First-principles data

tetragonal Mg₃AgCu₂ [#123]
functional: PET-OMAD-S (machine-learned potential)
remark: without LO-TO splitting
highest optical phonon frequency at Γ: 273 cm-1

cubic MgGeF₆ [#225], lattice fixed to that of MgTiF₆
functional: r²SCAN
remark: without LO-TO splitting
highest optical phonon frequency at Γ: 656 cm-1

rhombohedral Pb₂LaTaO₆ [#148]
functional: HSE
remark: without LO-TO splitting
highest optical phonon frequency at Γ: 775 cm-1

zinc-blende GaAs [#216]
functional: PET-OMAD-S (machine-learned potential)
remark: without LO-TO splitting
highest optical phonon frequency at Γ: 255 cm-1
observed: highest zone-centre phonon = 268.2 cm⁻¹ (far-infrared ellipsometry)

rhombohedral Ge₅SSe₃Te [#160], -0.5% (0001) biaxial strain
functional: GGA-PBEsol
remark: doubtful: it relaxed to a cell whose proportions differ from the given one's by over 8%; without LO-TO splitting
highest optical phonon frequency at Γ: 237 cm-1

BaZnGe [P63/mmc]
functional: GGA-PBEsol
remark: without LO-TO splitting
highest optical phonon frequency at Γ: 193 cm-1

tetragonal Y₂PtAu [#123]
functional: GGA-PBEsol
remark: without LO-TO splitting
highest optical phonon frequency at Γ: 195 cm-1

monoclinic La₃Bi₆SbAs₂ [#12], +1% biaxial strain in (010), no Poisson relaxation
functional: PET-OMat-S (machine-learned potential)
remark: doubtful: it relaxed to a cell whose proportions differ from the given one's by over 8%; without LO-TO splitting
highest optical phonon frequency at Γ: 140 cm-1

PbHg4SeTe4 [R3m]
functional: GGA-PBEsol
remark: without LO-TO splitting
highest optical phonon frequency at Γ: 141 cm-1

Na3WO3F3 [R3], +2.4% uniaxial strain along [0001]
functional: GGA-PBEsol
remark: without LO-TO splitting
highest optical phonon frequency at Γ: 912 cm-1

trigonal AgHgBiF₆ [#143]
functional: r²SCAN
remark: without LO-TO splitting
highest optical phonon frequency at Γ: 393 cm-1

rhombohedral In₃AlAs₄ [#160], ε_[112̄0] = +0.8%, uniaxial
functional: PET-OMat-S+D3(BJ) (machine-learned potential)
remark: without LO-TO splitting
highest optical phonon frequency at Γ: 351 cm-1